{"compound": "Rb5HoO4", "space_group": "Pmmn", "method": "HSE06 hybrid DFT", "remark": "4f levels left out", "computed E_g^dir [eV]": 3.13}
{"compound": "patronite VS4", "space_group": "C2/c", "method": "r2SCAN meta-GGA", "volume per atom [Å3/atom]": 22.7, "experiment": "volume = 20.99 Å³/atom (diffraction)"}
{"compound": "KN3H", "space_group": "P1", "method": "HSE06 hybrid DFT", "computed E_g^dir [eV]": 4.25, "D_calc [g/cm^3]": 1.54, "decomposition energy ΔE_d (compound minus competing phases) [meV/atom]": 34}
{"compound": "AlSiS3", "space_group": "R-3, rhombohedral", "method": "r2SCAN with the gap of HSE06, with independent particles", "largest principal refractive index in the long-wavelength limit": 2.60, "effective single-oscillator energy [eV]": 6.5}
{"compound": "Ca2PtO4", "space_group": "Pbca, orthorhombic", "method": "r2SCAN meta-GGA", "shear modulus of elasticity [GPa]": 54, "modulus of elasticity [GPa]": 144}
{"compound": "ZnBeO2", "space_group": "I-42d, tetragonal", "method": "r2SCAN meta-GGA", "α_V/3 at 300 K (r2SCAN, full QHA) [×10⁻⁶ K⁻¹]": 5.5, "percentage of the positive CTE contribution offset by negative-Grüneisen modes at 300 K (r2SCAN) [%]": 4, "κ_lat/α_linear (r2SCAN, 300 K) [MW/m]": 4.97}
{"compound": "RbScS2", "space_group": "R-3m, rhombohedral", "method": "HSE06 hybrid DFT", "ΔH_f [eV atom⁻¹]": -1.91}
{"compound": "CrRu(BO3)2", "space_group": "R-3, rhombohedral", "method": "r2SCAN+U", "ΔH_f [eV atom⁻¹]": -2.19}
{"compound": "Zr2CoGa8", "space_group": "P4/mmm", "system": "(112) surface, no spin", "method": "r2SCAN meta-GGA", "surface energy per unit area [J/m2]": 1.04}
{"compound": "SrSc4O6", "space_group": "Cmcm, orthorhombic", "method": "r2SCAN, from the Fermi surface", "mean plasma energy ħω_p [eV]": 2.74}
{"compound": "SrCaB12O8N8", "space_group": "C2, monoclinic", "method": "r2SCAN meta-GGA", "mean sound velocity (Debye average) [km s⁻¹]": 3.58, "longitudinal sound velocity along the fastest direction [km s⁻¹]": 14.51, "minimum sound velocity over all directions [km s⁻¹]": 2.15, "longitudinal acoustic impedance of the polycrystalline aggregate [MRayl]": 20.9, "Cahill's glass limit of the phonon thermal conductivity at 300 K [W/m·K]": 1.46}
{"compound": "Mn3Fe", "space_group": "Pmmm, orthorhombic", "system": "(013) face", "method": "r2SCAN meta-GGA", "workfunction [eV]": 4.11}
{"compound": "Li2UON2", "space_group": "P4/mmm, tetragonal", "method": "HSE06 hybrid DFT", "computed VBM–CBM gap [eV]": 0.70}
{"compound": "Fe3Te", "space_group": "P4/nmm", "method": "r2SCAN meta-GGA", "ΔH_f [eV atom⁻¹]": 0.06}
{"compound": "PtV2Se6", "space_group": "C2/m, monoclinic", "method": "r2SCAN+rVV10", "magnetic moment [μB per atom]": 0.00}
{"compound": "glaserite-type K3HoV2O8", "method": "r2SCAN meta-GGA", "remark": "4f levels left out", "computed VBM–CBM gap [eV]": 3.79}